Compound	Space group	System	lab value	Method	Remark	Result
B2 AlRu	Pm-3m	on the lattice of TiRu	unstrained AlRu (Pm-3m): Poisson's ratio 0.28 (polycrystal, experimental column of Table 8)	r²SCAN+SOC	-	elastic stiffness coefficient c$_{44}$ 100.5 GPa; VRH Poisson's ratio 0.252; v$_L$ (polycrystal) 6.042 km s⁻¹; polycrystalline transverse sound velocity 3.478 km s⁻¹; Debye temperature from elastic wave velocities 472.4 K
Ru$_{11}$Rh	No. 25	-	-	SevenNet-0 (machine-learned potential)	without LO-TO splitting	highest phonon wavenumber at q = 0 (without LO–TO splitting) 258 cm-1
PdPtGeSi	No. 6	biaxial ε$_∥$ = -3%, (100) plane	-	DFT-PBE	-	calculated bandgap 0.00 eV
IrPd$_2$NiGe$_2$	No. 115	-1.6% uniaxial deformation along [001]	-	PET-MAD-S 1.6 (machine-learned potential)	-	ΔE vs. the undeformed cell 2.797 meV per atom; uniaxial stress σ (positive in tension) -4.014 GPa
InGa$_2$PAs$_2$	No. 156	-	-	optB88-vdW	-	cell volume per atom 24.6 Å³/atom
SbMnO$_3$	No. 107	-	-	rev-vdW-DF2	-	largest local spin magnetic moment μ$_{spin}$ 3.284 μ_B
In$_2$AlSb$_3$	No. 156	-	-	DFT-r2SCAN	-	elastic stiffness coefficient c$_{33}$ 92.24 GPa; elastic stiffness coefficient c$_{44}$ 22.33 GPa; VRH Poisson's ratio 0.273; Vickers hardness (empirical model) 3.824 GPa; v$_L$ (polycrystal) 3.958 km s⁻¹; polycrystalline transverse sound velocity 2.212 km s⁻¹
half-Heusler ScPtSb	F-43m	-	-	DFT-r2SCAN	without LO-TO splitting	highest phonon wavenumber at q = 0 (without LO–TO splitting) 229 cm-1